Calculated properties

MACE-MPA-0 (machine-learned potential) predicts that ZnIn2GeO6 (space group P-6m2) has an elastic constant C44 of 56.50 GPa.
AM05 gives rock-salt HfN an elastic constant C44 of 127.6 GPa, a Poisson's ratio (Hill average) of 0.252, a longitudinal speed of sound in a polycrystal of 6.093 km/s, a transverse speed of sound in a polycrystal of 3.509 km/s and an elastic Debye temperature of 517.3 K. When HfN (Fm-3m) is measured, the C44 is 150 GPa (295 K, neutron scattering), the Poisson's ratio is 0.28 (sound velocity) and the Debye temperature is 421 K (B1, calorimetric, computed per mole of metal atoms only, low-temperature specific heat).
PET-OMat-S (machine-learned potential) predicts that In2ScAlN4 (space group R3m) has an elastic constant C44 of 95.81 GPa, a Poisson's ratio (Hill average) of 0.264, a longitudinal speed of sound in a polycrystal of 7.096 km/s, a transverse speed of sound in a polycrystal of 4.021 km/s and an elastic Debye temperature of 589.7 K.
PET-OMAD-S (machine-learned potential) predicts that Y4Se3 (space group R-3m) has an elastic constant C44 of 47.91 GPa, a Poisson's ratio (Hill average) of 0.298, a longitudinal speed of sound in a polycrystal of 4.491 km/s, a transverse speed of sound in a polycrystal of 2.408 km/s and an elastic Debye temperature of 274.4 K.
PET-OMat-S (machine-learned potential) gives ZrVN2 (space group P4/mmm) an elastic constant C44 of 104.5 GPa, a Poisson's ratio (Hill average) of 0.263, a longitudinal speed of sound in a polycrystal of 8.001 km/s, a transverse speed of sound in a polycrystal of 4.535 km/s and an elastic Debye temperature of 680.3 K.
MACE-MPA-0 (machine-learned potential) gives CuZn4O5 (space group R3m) an elastic constant C44 of 26.08 GPa.
MACE-MPA-0 (machine-learned potential) predicts that YOs3AlSi (space group P63/mmc) has an elastic constant C44 of 78.24 GPa.
GFN1-xTB (tight binding) gives wurtzite InN an elastic constant C44 of 22.87 GPa, a Poisson's ratio (Hill average) of 0.335, a Vickers hardness (empirical estimate) of 4.314 GPa, a longitudinal speed of sound in a polycrystal of 4.326 km/s, a transverse speed of sound in a polycrystal of 2.157 km/s and an elastic Debye temperature of 278.0 K. Measurements on it find a Vickers hardness of 11.2 GPa and a Debye temperature of 660 K (calorimetric, fit over narrow temperature range, heat capacity Debye fit). Measurements on InN (P63mc) find a C44 of 55 GPa (film, grazing-incidence inelastic x-ray scattering).